Calculated properties

Measurements on In1 N1 (P63mc) find a volume of 15.39 Å³/atom (diffraction). At the DFT-PBE level, hexagonal In1 N1 (space group P-6m2, hexagonal) shows a V/N of 13.6 A^3/atom. According to DFT-r2SCAN, rhombohedral As1 Cd6 Sb3 (space group R-3m, rhombohedral) has a lattice parameter a of 9.287 angstrom, a c of 11.92 angstrom, a D_calc of 6.239 g/cm³ and a mean nearest-neighbour distance of 2.813 angstrom. According to GFN1-xTB (tight binding), monoclinic Si3 Sn2 (space group C2/m, monoclinic) (shear strain of +1.2% between the [001] and [010] directions) has an E(ε) − E(0) of 0.343 meV/atom and a shear stress of 0.369 GPa. According to GLLB-SC, monoclinic Al2 As3 Ga1 In3 P3 (space group Cm, monoclinic) has a CBM effective mass of 0.11 m0. At the SevenNet-0 (machine-learned potential) level, monoclinic Pt3 Sn2 Zn3 (space group Pm, monoclinic) shows an incompressibility of 78 GPa. At the PET-OMat-S (machine-learned potential) level, hexagonal Li2 Mg1 Sn1 Y2 (space group P-6m2, hexagonal) shows a VRH shear modulus G of 22.17 GPa, a VRH-averaged elastic modulus E of 56.10 GPa, a Hill-averaged Poisson ratio of 0.265, a longitudinal sound velocity vl (polycrystalline) of 4.270 km/s, a transverse sound velocity vt of the polycrystalline aggregate of 2.414 km/s and a Debye characteristic temperature from elastic data of 275.8 K. According to DFT-r2SCAN, trigonal Al1 Cu2 In1 S4 (space group P-3m1, trigonal) has a hole effective mass mh* harmonically averaged over directions of 0.770 m0. According to DFT-r2SCAN, LaLuAl2O6 (space group R32) has a theoretical bandgap energy of 5.48 eV. At the PW91 level, WC-type NbN shows a mean density of states in a window of roughly ±0.2 eV centred on EF of 0.115 states/eV per atom. According to DFT-PBEsol, orthorhombic Fe1 Sn2 (space group Fmmm, orthorhombic) has a D_calc of 8.946 g/cm³, a mean nearest-neighbour distance of 2.706 angstrom, a lattice parameter a of 5.252 angstrom, a lattice parameter b of 9.093 angstrom, a c of 9.119 angstrom and an average Sn-site bond length (15 nearest neighbors) of 3.144 angstrom. At the PET-OMAD-S (machine-learned potential) level, orthorhombic In4 Se3 (space group Pnnm, orthorhombic) shows a V/N of 27.0 A^3/atom. According to DFT-PBE, InGaNSb (space group R3m) has a mean density of states in a window of roughly ±0.2 eV centred on EF of 0.214 states/eV per atom. At the DFT (LDA) level, a two-dimensional (2D) nanosheet of Re1 S4 W1 (remark: doubtful: it includes the strain energy of another functional's geometry) shows a formation energy from the elements of -0.69 eV atom⁻¹. At the revPBE level, tetragonal Co3 Mn1 (space group P4/mmm, tetragonal) (+2% (001) biaxial strain, out-of-plane dimension fixed) shows a theoretical bandgap energy of 0.00 eV. In the lab, unstrained O1 Zn1 (P63mc) shows a highest zone-centre phonon of 551.7 cm⁻¹ (single crystal, 10 K, inelastic neutron scattering). At the Tersoff (force field) level, O1 Zn1 (biaxially strained by +1.5% in the (0001) plane) (remark: without LO-TO splitting) shows a highest-frequency Γ mode without LO–TO splitting of 649 cm^-1. According to DFT-PBEsol, cubic Al4 N3 P1 (space group P-43m, cubic) has a V/N of 12.6 A^3/atom.